DFT results

| Formula | Space group | Case | Functional | Remark | Maximum zone-center phonon frequency (no LO-TO splitting) [cm^-1] | observed |
|---|---|---|---|---|---|---|
| Li5CuO4 | C2/m | -0.5% biaxial strain in the (100) plane | r²SCAN | without LO-TO splitting | 656 | - |
| Ag2GaInO4 | P-3m1, No. 164 | - | PBEsol | without LO-TO splitting | 659 | - |
| 2H-SnS2 | P-3m1 | +1.5% shear strain between [0001] and [11-20] | LDA | doubtful: it relaxed to a cell whose proportions differ from the given one's by over 8%; without LO-TO splitting | 335 | unstrained SnS2 (P-3m1): highest zone-centre phonon 339 cm⁻¹ (single crystal, room-temperature far-infrared reflectivity) |
| YZr4O9 | P1 | at 7.5 GPa | PBEsol | without LO-TO splitting | 683 | - |
| LaPt3Al2 | P6/mmm, No. 191 | under +2.25% shear between [0001] and [11-20] | r²SCAN | without LO-TO splitting | 372 | - |
| SiO2 (silica) | C222_1, No. 20 | external pressure of 6 GPa | PET-OMAD-S (machine-learned potential) | without LO-TO splitting | 1256 | SiO2 (rutile (stishovite), P42/mnm) at ambient pressure: highest zone-centre phonon 967 cm⁻¹ (Raman scattering) |
| Y2Fe4SnSi3 | Amm2, No. 38 | - | r²SCAN | without LO-TO splitting | 437 | - |
| Zr3FeRh2 | P4/mmm, No. 123 | - | HSE03 | doubtful; without LO-TO splitting | 223 | - |
| MgNi2Al | P4/mmm, No. 123 | uniaxial strain ε = +1.5% along [110] | r²SCAN | without LO-TO splitting | 333 | - |
| AuInGeO4 | I-4, No. 82 | with the lattice vectors of AgInGeO4 | MACE-MPA-0 (machine-learned potential) | without LO-TO splitting | 725 | - |
| LaPd4Zn | F-43m, No. 216 | - | PET-OMAD-S (machine-learned potential) | without LO-TO splitting | 281 | - |
| Cd2Ga2S5 | P-3m1, No. 164 | with the lattice vectors of Mg2Ga2S5 | rVV10 | without LO-TO splitting | 444 | - |
| NbAuAl | P-6m2, No. 187 | - | rev-vdW-DF2 | without LO-TO splitting | 338 | - |
| Hg3ZnS3Se | P3m1, No. 156 | - | PBEsol | without LO-TO splitting | 314 | - |
| Y2ScInN4 | Cmmm | - | optB88-vdW | without LO-TO splitting | 604 | - |
| TiTa2W | P4/mmm | on the lattice of TiTa2Cr | r²SCAN | without LO-TO splitting | 263 | - |
| V2Mn | I4/mmm, No. 139 | (110) plane strained biaxially by -0.5% | HISS | without LO-TO splitting | 428 | - |
| MgZn2S2Se | P3m1, No. 156 | - | PET-OMat-S (machine-learned potential) | without LO-TO splitting | 340 | - |
| InGa4P4Sb | R3m | - | PBEsol | without LO-TO splitting | 366 | - |
| LiYAuGa | F-43m, No. 216 | - | HSE06 | without LO-TO splitting | 292 | - |
| Ge6Se5Te | C2/m, No. 12 | - | PET-OMAD-S (machine-learned potential) | without LO-TO splitting | 172 | - |
| Cd3ZnTe4 | Amm2, No. 38 | - | vdW-DF-C09 | without LO-TO splitting | 179 | - |
| Be2Zn3S5 | R3m | - | r²SCAN | without LO-TO splitting | 610 | - |
| SrZrAs2O8 | C2/m, No. 12 | external pressure of 4 GPa | PBEsol | without LO-TO splitting | 926 | - |